First-principles data

DFT (PBE) predicts that InBr [Pm-3m, #221] has a formation enthalpy of -0.71 eV atom⁻¹. Experiment gives InBr (Cmcm) a formation enthalpy of -175.3 kJ/mol (298 K).

r2SCAN meta-GGA predicts that ordered InP0.5As0.5 [F-43m, #216] has a formation enthalpy of -0.37 eV atom⁻¹.

DFT (PBE) gives Ni4CoSi10 [R-3m, #166] (remark: doubtful: it includes the strain energy of another functional's geometry) a formation enthalpy of -0.37 eV atom⁻¹.

PBE+U gives Rb2MnO2 [Pbcn] a formation enthalpy of -1.57 eV atom⁻¹.

DFT (PBE) predicts that HfWSi4 [F222] has a formation enthalpy of -0.36 eV atom⁻¹.

revPBE predicts that Hf5SiN8 [F-43m, #216] has a formation enthalpy of -1.28 eV atom⁻¹.

PET-OMAD-S (machine-learned potential) predicts that Sn2Ge5S7 [C2/m, #12] has a formation enthalpy of -0.32 eV atom⁻¹.

DFT (PBE) predicts that SrKBr3 [P4/mbm, #127] has a formation enthalpy of -2.04 eV atom⁻¹.

DFT-LDA gives TaVSe4 [P-6m2, #187] (remark: doubtful: it includes the strain energy of another functional's geometry) a formation enthalpy of -0.76 eV atom⁻¹.

rev-vdW-DF2 predicts that CdPbS2 [P-6m2, #187] has a formation enthalpy of -0.38 eV atom⁻¹.

PET-OMat-S (machine-learned potential) gives Pb4HfGe5 [I-4, #82] a formation enthalpy of 0.32 eV atom⁻¹.

AM05 gives ordered Al0.75Sc0.25N [P-43m, #215] a formation enthalpy of -1.33 eV atom⁻¹.

DFT (PBE) gives ordered Sn0.5Ge1.5SiN4 [Pm, #6] (remark: doubtful) a formation enthalpy of -0.29 eV atom⁻¹.

r²SCAN+D3(BJ)-ATM predicts that ordered MoSeTe0.25S0.75 [Cm, #8] (remark: doubtful: it includes the strain energy of another functional's geometry) has a formation enthalpy of -0.79 eV atom⁻¹.

MACE-MPA-0 (machine-learned potential) gives AlGaInAs3 [Cm, #8] a formation enthalpy of -0.34 eV atom⁻¹.

optB88-vdW predicts that Ag2AuIr [Pmm2, #25] has a formation enthalpy of 0.26 eV atom⁻¹.

DFT (PBEsol) gives L11 NiCu a formation enthalpy of 0.01 eV atom⁻¹.

r2SCAN meta-GGA predicts that MgCu2-type Al2Lu has a formation enthalpy of -0.55 eV atom⁻¹.

r2SCAN meta-GGA gives MoW2Si6 [C222, #21] a formation enthalpy of -0.30 eV atom⁻¹.

DFT (PBEsol) gives Pb2ZrSnO6 [R3m] a formation enthalpy of -2.05 eV atom⁻¹.

DFT (PBE) gives TiTaSiGe [Pmmm] a formation enthalpy of -0.33 eV atom⁻¹.

DFT (PBEsol) gives NiVSi [F-43m, #216] (remark: doubtful: it includes the strain energy of another functional's geometry) a formation enthalpy of -0.36 eV atom⁻¹.

r2SCAN meta-GGA gives VTaNb2N4 [P3m1] a formation enthalpy of -1.33 eV atom⁻¹.

PBE+D3 predicts that willemite-II Si3N4 (remark: doubtful: it includes the strain energy of another functional's geometry) has a formation enthalpy of -1.00 eV atom⁻¹. Experiment gives Si3N4 (P63) a formation enthalpy of -828 kJ/mol, or -1.226 eV/atom (powder, 298.15 K, fluorine combustion calorimetry).

r2SCAN meta-GGA predicts that GeSiCSn [P3m1, #156] (remark: doubtful: it includes the strain energy of another functional's geometry) has a formation enthalpy of 0.36 eV atom⁻¹.

r2SCAN meta-GGA gives TaSiCSn [Pmm2] a formation enthalpy of 0.54 eV atom⁻¹.

DFT (PBE) predicts that VTmP4 [Pbam, #55] has a formation enthalpy of -0.52 eV atom⁻¹.

DFT-LDA predicts that BiSbSeTe2 [R3m, #160] has a formation enthalpy of -0.22 eV atom⁻¹.

AM05 predicts that AlN [P63/mmc] (started as NiAs type) has a formation enthalpy of -1.25 eV atom⁻¹. In experiments on AlN (P63mc), the formation enthalpy is -1.65 eV/atom (298 K, dissociation pressure).

DFT-LDA gives Sn6Ni2Co [Immm, #71] (remark: doubtful: it includes the strain energy of another functional's geometry) a formation enthalpy of -0.22 eV atom⁻¹.

DFT (PBEsol) predicts that Ge3Si [R3m] (remark: doubtful: it includes the strain energy of another functional's geometry) has a formation enthalpy of 0.01 eV atom⁻¹.

PBE+U predicts that AgVF6 [P42nm] has a formation enthalpy of -2.49 eV atom⁻¹.